Simulation summary

LDA run on trigonal PbCd5S6 (space group P3m1, No. 156) (remark: doubtful: it includes the strain energy of another functional's geometry) finished: heat of formation = -0.6 eV/atom
rev-vdW-DF2 run on GaLuO3 (space group R3m) finished: volume per atom = 13 Å³ per atom
r²SCAN run on monoclinic Sr2Mg2ZnAu3Al4 (space group Cm, No. 8), using the Sr2Mg2ZnAu3Ga4 cell parameters (remark: doubtful) finished: density of electronic states g(E) within roughly 0.4 eV on either side of the Fermi level = 0.331 states/eV per atom
HSE06 run on rhombohedral KRhF6 (space group R-3, No. 148) finished: largest local spin magnetic moment μ_spin = 1.357 μB
r2SCAN+D3(BJ) run on monoclinic C18H8N4O2 (space group C2/m, No. 12), +1% uniaxial deformation along [100] finished: volume per atom = 10 Å³ per atom [measured: unstrained C18H8N4O2 (C2/m): volume = 10.04 Å³/atom (296 K, diffraction)]
r2SCAN+D3(BJ) run on orthorhombic CaCuO2 (space group Cmmm, No. 65) finished: density of electronic states g(E) within roughly 0.2 eV on either side of the Fermi level = 0.274 states/eV per atom
SevenNet-0 (machine-learned potential) run on ZrPt2Sn (space group P42/mmc) (remark: doubtful: it relaxed to a cell whose proportions differ from the given one's by over 8%) finished: heat of formation = -0.7 eV/atom
PET-OMat-S (machine-learned potential) run on rhombohedral VRe (space group R-3m, No. 166) finished: total energy with respect to the Imma structure = 352.3 meV atom⁻¹
optB88-vdW run on hexagonal LuTaN2 (space group P63/mmc, No. 194) finished: density of electronic states g(E) within roughly 0.2 eV on either side of the Fermi level = 0.019 states/eV per atom
mBJ run on trigonal SrHOCl (space group P3m1, No. 156) finished: computed VBM–CBM gap = 7.5 eV
PET-OMat-S (machine-learned potential) run on rhombohedral TiNb5C3 (space group R3, No. 146) finished: elastic stiffness c44 = 58.35 GPa, polycrystalline Poisson's ratio ν (Hill average) = 0.326, longitudinal wave speed c_L in a polycrystal = 6.527 km s⁻¹, S-wave velocity of the polycrystalline material = 3.319 km s⁻¹, Debye temperature derived from elastic moduli = 458.3 K
HSE06+D3 run on triclinic C7H9NO2S (space group P1, No. 1), under 2 GPa pressure finished: a = 4.841 angstrom, cell length b = 8.000 angstrom, c-axis length = 9.487 angstrom, mass per unit volume = 1.649 g/cm^3, average nearest-neighbor distance = 1.155 angstrom, shortest O–X distance (X in the first shell) = 1.425 angstrom [measured: C7H9NO2S (P1): a = 5.156, b = 8.325, c = 9.858 Å (single crystal, 295 K, single-crystal X-ray diffraction, on the paper's own axes)]
r²SCAN run on monoclinic copper(II) diphosphate (Cu2P2O7) (space group P21/c, No. 14) (remark: doubtful) finished: directionally averaged hole effective mass (harmonic mean) = 2.981 m0
PET-OMAD-S (machine-learned potential) run on tetragonal TaW5Mo4 (space group P4/mmm, No. 123) finished: volume per atom = 16 Å³ per atom
r²SCAN run on hexagonal Ni3Co (space group P63/mmc, No. 194), (0001) plane strained biaxially by +1.2% finished: density of electronic states g(E) within roughly 0.2 eV on either side of the Fermi level = 1.307 states/eV per atom, electron spin polarization in an energy window around E_F = -78.80 %, largest local spin magnetic moment μ_spin = 2.081 μB, strain energy = 3.977 meV atom⁻¹, mean in-plane stress (negative in compression) = 4.985 GPa [measured: unstrained Ni3Co (Fm-3m): ordered moment = 1.9 μB (for Co, neutron diffraction)]
r²SCAN run on hexagonal Zr3PtPdNiAl3 (space group P-62c, No. 190) finished: mass per unit volume = 7.720 g/cm^3, average nearest-neighbor distance = 2.638 angstrom, a = 7.075 angstrom, c-axis length = 7.094 angstrom
PBEsol run on PtCo2Pd (space group P3m1), on the lattice of FeCo2Pd finished: magnetic moment = 1.0 μB/atom
vdW-DF-C09 run on orthorhombic Ga6P4SbAs (space group C222, No. 21) finished: electron effective mass = 0.07 m0
LDA run on monoclinic In4AlN3As2 (space group Cm, No. 8), +2% uniaxial deformation along [010] finished: density of electronic states g(E) within roughly 0.2 eV on either side of the Fermi level = 0.068 states/eV per atom
rev-vdW-DF2 run on monoclinic Ga3AsSeS2 (space group Cm, No. 8) finished: computed VBM–CBM gap = 0.2 eV
PBEsol run on cubic ScMnPt4 (space group F-43m, No. 216) finished: volume per atom = 17 Å³ per atom
PBEsol run on β-silver gallate, biaxially strained by +1% in the (100) plane, cell otherwise fixed (remark: doubtful: the gap is so narrow that the bands may be inverted) finished: directionally averaged hole effective mass (harmonic mean) = 6.121 m0
OFR2 run on Mn6RuPd (space group Pm-3), on the lattice of V6RuPd (remark: doubtful) finished: density of electronic states g(E) within roughly 0.2 eV on either side of the Fermi level = 1.646 states/eV per atom, electron spin polarization in an energy window around E_F = 30.02 %, largest local spin magnetic moment μ_spin = 2.589 μB
TM run on TaW7 (space group C2/m), +1.6% uniaxial strain along [100] finished: density of electronic states g(E) within roughly 0.2 eV on either side of the Fermi level = 0.368 states/eV per atom
PET-MAD-S 1.6 (machine-learned potential) run on Mo15Sn2Se19 (space group R-3c), -3% biaxial strain in the (0001) plane finished: volume per atom = 22 Å³ per atom
DD-PBE0 run on orthorhombic selenium(VI) oxide (SeO3) (space group Cmcm, No. 63) finished: computed VBM–CBM gap = 7.1 eV
r²SCAN run on RhSi (space group C2/m) finished: heat of formation = -0.7 eV/atom [measured: RhSi (P213): formation enthalpy = -0.63312 eV/atom]
rev-vdW-DF2 run on rhombohedral Ge2S3H2 (space group R-3, No. 148), (0001) plane strained biaxially by -1.5% finished: volume per atom = 20 Å³ per atom
PBEsol run on Al8As3Sb5 (space group R3m) finished: electron effective mass = 0.15 m0
PBEsol run on rock-salt zirconium(III) nitride finished: mass per unit volume = 7.399 g/cm^3, average nearest-neighbor distance = 2.277 angstrom, a = 4.554 angstrom, average of the 6 shortest interatomic distances from the Zr site = 2.277 angstrom [measured: density = 7.3 g/cm³ (B1, X-ray), a = 4.6 Å (fcc)]
optPBE-vdW run on cubic ZrOsCoGa (space group F-43m, No. 216) (remark: without LO-TO splitting) finished: highest-frequency Γ mode without LO–TO splitting = 217 cm⁻¹
PET-OMAD-S (machine-learned potential) run on cubic TiPt2Al (space group Fm-3m, No. 225) (remark: without LO-TO splitting) finished: highest-frequency Γ mode without LO–TO splitting = 271 cm⁻¹